Computed values

Li2VAlO4 [Pmmn] was studied in DFT (PBE) (remark: doubtful: it includes the strain energy of another functional's geometry), where its energy of formation equals -2.4 eV per atom.
delta-titanium hydride [Fm-3m] was studied in DFT-LDA (remark: doubtful: it includes the strain energy of another functional's geometry), where its energy of formation equals -0.7 eV per atom. Experimentally, it has a formation enthalpy of -144.4 kJ/mol, or -0.4987 eV/atom (powder, experimental value quoted from a compilation).
Within DFT (PBE), tetragonal Hf₃Ge₂ [P4/mbm] (remark: doubtful: it includes the strain energy of another functional's geometry) is found to have an energy of formation of -0.7 eV per atom.
Within DFT (PBE), orthorhombic HfPtSi₂ [Pmn2₁] (remark: doubtful: it includes the strain energy of another functional's geometry) is found to have an energy of formation of -0.6 eV per atom.
Within DFT (PBEsol), HfGe2Si3N8 [Cm] is found to have an energy of formation of -0.8 eV per atom.
monoclinic TiZrO₄ [P2₁] was studied in DFT (r2SCAN) (remark: doubtful: it includes the strain energy of another functional's geometry), where its energy of formation equals -3.5 eV per atom. When TiZrO4 (Pbcn) is measured, the formation enthalpy is -2024.1 kJ/mol (298 K).
monoclinic Ag₃In₂BiO₆ [C2/m] was studied in MACE-MPA-0 (machine-learned potential), where its energy of formation equals -1.1 eV per atom.
Within DFT (PBE), hexagonal LiZrTa [P6₃/mmc] is found to have an energy of formation of 0.3 eV per atom.
Within PET-OMat-S+D3(BJ) (machine-learned potential), an ultrathin sheet of tetradymite-type Sb₂SeTe₂ (1L) is found to have an energy of formation of -0.1 eV per atom.
monoclinic In₅P₂AsSb₂ [Cm] was studied in r²SCAN+D3(BJ)-ATM (remark: doubtful: it includes the strain energy of another functional's geometry), where its energy of formation equals -0.3 eV per atom.
monoclinic zinc metastannate [C2/m] was studied in DFT (PBE) (remark: doubtful: it includes the strain energy of another functional's geometry), where its energy of formation equals -1.4 eV per atom.
trigonal PtNiAl₃ [P3m1] was studied in DFT (PBE), where its energy of formation equals -0.8 eV per atom.
Within PBE+D3(BJ), an ultrathin sheet of monoclinic antimony trisulfide [C2/m] (1L) is found to have an energy of formation of -0.3 eV per atom.
rhombohedral InGaS₂ [R3m] was studied in rev-vdW-DF2 (remark: doubtful: it includes the strain energy of another functional's geometry), where its energy of formation equals -0.7 eV per atom.
SrPbZrTiO6 [I-4] was studied in revPBE (remark: doubtful: it includes the strain energy of another functional's geometry), where its energy of formation equals -2.7 eV per atom.
MnFe2Co2 [Immm] was studied in DFT (PBEsol) (remark: doubtful), where its energy of formation equals 0.0 eV per atom.
tetragonal BaSrHf₂O₆ [P4/mmm] was studied in optB88-vdW, where its energy of formation equals -3.8 eV per atom.
Within DFT (PBE), monoclinic CoNiPd₂Ge₂Si₂ [Pm] is found to have an energy of formation of -0.4 eV per atom.
Within DFT (PBEsol), WC-type NbN [P-6m2] (remark: doubtful: it includes the strain energy of another functional's geometry) is found to have an energy of formation of -1.3 eV per atom. In experiments on NbN (phase not stated), the formation enthalpy is -59 kcal/mol (298 K).
An ultrathin sheet of monoclinic In₄Se₃S [C2/m] (1L) was studied in MACE-MPA-0+D3(BJ) (machine-learned potential), where its energy of formation equals -0.5 eV per atom.
Within PBE+D3(BJ), an ultrathin sheet of trigonal titanium disulfide [P-3m1] (1L) is found to have an energy of formation of -1.3 eV per atom.
Within PBE+D3(BJ), Zn6P3Br2Cl [P31m] is found to have an energy of formation of -0.4 eV per atom.
In2GaAl2Sb5 [Cm] was studied in PET-OMat-S+D3(BJ) (machine-learned potential), where its energy of formation equals 0.0 eV per atom.
A sheet of HfTiSe2Te2 [Pm] (1 layer) was studied in r²SCAN+D3(BJ), where its energy of formation equals -1.1 eV per atom.